DFT results

Compound & Space group & System & Theory & Remark & Result & experimental value \\
\hline
Br2 Cd1 F1 Tl1 & P2$_1$/m & +1% biaxial strain in the (001) plane, other dimensions held & rVV10 & - & E(ε) − E(0) 0.927 meV/atom; ⟨σ$_∥$⟩ (tension positive) 0.532 GPa & - \\
alpha-quartz silica & - & at 4 GPa & HSE06 hybrid DFT & - & calculated min. direct gap 8.345 eV & SiO2 (P42/mnm) at ambient pressure: optical gap = 8.75 eV (single crystal, 290 K, optical absorption threshold) \\
ordered Sc$_{0.625}$Ga$_{0.375}$N & R$\bar{3}$m & - & HSE06 hybrid DFT & - & m$_e$* 0.45 mₑ & - \\
Pt1 S1 Se2 Te1 Zr1 & Cm & - & r2SCAN meta-GGA & doubtful: it includes the strain energy of another functional's geometry & mixing enthalpy with respect to Pm ZrPtSSe$_3$ and Pm ZrPtSTe$_3$ 22.37 meV/atom & - \\
3R-Ta2CS2 & R-3m & - & DFT-LDA & - & E$_f$ -1.2 eV per atom & - \\
C1 Nb1 Zr2 & Cmcm & +3% biaxial strain in the (010) plane & DFT-LDA & - & electronic DOS in a window of about ±0.2 eV centered on the Fermi energy 0.992 states/eV per atom & - \\
Ba2 Ge1 O6 Pb1 & P2$_1$ & - & evGW0@PBEsol & - & calculated min. direct gap 3.552 eV & - \\
MnCd3Se4 & P-42m & - & r2SCAN meta-GGA & - & max. atomic spin moment m$_s$ 4.443 Bohr magnetons & - \\